Compound; Symmetry; System; Theory; Remark; Result
CaSn2O4; Imma; -; r2SCAN; -; V/N 15.4 Å³/atom
MgGeTeO6; P312; -; r2SCAN+rVV10; -; V/N 10.7 Å³/atom
GeAs2Se4; R-3m; -; HSE06; -; theoretical min. direct gap 0.85 eV
Mg2Ge3O8; P4332; -; a hybrid's calculation of manganese's light (HSE06 ΔSCF on r2SCAN+U's structure, scaled to measurement); -; Mn²⁺ emission energy 2.347 eV
CdTi4N3; P63/mmc; neutral N vacancy, N-rich; r2SCAN; -; defect formation enthalpy ΔHf 3.17 eV
(120)-oriented Ga3SiCN3 surface; Pmn21; -; r2SCAN; -; γ_surf 2.01 J/m²
Ti2Ni3Rh3; Pmmm; -; r2SCAN; -; B0 223 GPa
CaNb2Ir2; I4/mmm; -; r2SCAN+rVV10; -; enthalpy of formation -0.50 eV atom⁻¹
Y8MnTi4Sn3O28; P2/m; -; r2SCANh; the magnetic order is undecided; magnetic moment per atom 0.07 μB/atom
RuSi4P4; P1; -; r2SCAN; -; enthalpy of formation -0.41 eV atom⁻¹
AgCuP2S2; P21/m; -; derived from HSE06, and from the study of doping limits (r2SCAN, against HSE06's band edges); -; energy difference between the n-type and p-type doping limits 1.50 eV
(101)-oriented Sc2AgS surface; Cmcm; -; r2SCAN; -; work function 3.36 eV
ordered In0.875Al0.125Sb; F-43m; interstitial Ag; a hydrogen-like model (on r2SCAN+rVV10's band mass); a hydrogen-like estimate; "donor level below the CBM 0.00 eV; depth ΔE of the deepest defect level from the closer of Ec and Ev 0.00 eV"
Gd15Cu16SbO48; Cm; -; HSE06; the magnetic order is undecided; magnetic moment per atom 0.79 μB/atom
Sr5Cu2O8; I4/mmm; -; r2SCAN; -; theoretical min. direct gap 0.82 eV
ZnIn2GeN4; I-42m; Ca-on-In substitution; r2SCAN, against HSE06's band edges; -; "defect acceptor level above the valence band edge 0.56 eV; depth ΔE of the deepest defect level from the closer of Ec and Ev 0.56 eV"